CdNa₂O₂ in I4/mmm / hybrid DFT (HSE06) / calculated E_gap: 2.55 eV
Ni₅Co in Cmmm, in the CoCu₅ lattice / DFT (r2SCAN) / average DOS within approximately ±0.2 eV of the Fermi level: 1.104 states/eV per atom / DOS spin polarization near E_F: -73.10 % / maximum atom-resolved spin moment: 2.128 Bohr magnetons
TiW₄C₅ in P6̄m2 / r²SCAN+SOC / calculated E_gap: 0.00 eV
Zn3BN3 in P4/mmm / AM05 / average DOS within approximately ±0.2 eV of the Fermi level: 0.066 states/eV per atom
PbCaTe₂ in P4/mmm / DFT (LDA) / calculated E_gap: 0.95 eV
Ti3Se in Cmcm / DFT (PBEsol) / lowest zone-center optical phonon frequency (negative if imaginary): 96.90 1/cm
TiZnN₂ in P3m1 / DFT (r2SCAN) / heat of formation: -1.06 eV/atom
P₈Se₃S in Cm / HSE06+D3(BJ) / calculated E_gap: 0.71 eV
MgPtCu2 in P4/mmm / WC / average DOS within approximately ±0.2 eV of the Fermi level: 0.209 states/eV per atom / mean Fermi velocity ⟨v_F⟩: 8.552 10⁵ m/s
Hf₂BiNaO₆ in Imm2 / DFT (r2SCAN) / calculated E_gap: 3.49 eV
Cu₄Si in I4/m, +2.25% [001] uniaxial strain / OFR2 / volume per atom: 11.6 Å3/atom
Ga₃InP₄ in Pm, under 1.5 GPa pressure / hybrid DFT (HSE06) / lowest zone-center optical phonon frequency (negative if imaginary): 61.92 1/cm
TiSe₂ in Pbcn / GFN1-xTB (tight binding) (remark: doubtful: it relaxed to a cell whose proportions differ from the given one's by over 8%) / volume per atom: 19.9 Å3/atom; vs experiment: TiSe2 (P-3m1): volume 21.60 Å³/atom (diffraction)
Ga3Al2PAs4 in R3m, -2.4% uniaxial strain along [11-20] / GFN1-xTB (tight binding) (remark: without LO-TO splitting) / ω_max(Γ): 358 1/cm
Sn₄Cu₂Ni in C2/m, -1% [001] uniaxial strain / DFT (r2SCAN) / distance from Ni to its farthest first-shell neighbor: 2.826 Å / mean transverse strain ε_trans: 0.349 %
ScSr₂SbO₆ in R3̄ / DFT (r2SCAN) / lowest zone-center optical phonon frequency (negative if imaginary): 15.36 1/cm / average ε_∞: 3.895 / isotropically averaged refractive index n(λ → ∞): 1.974 / double refraction (n_e − n_o): -0.017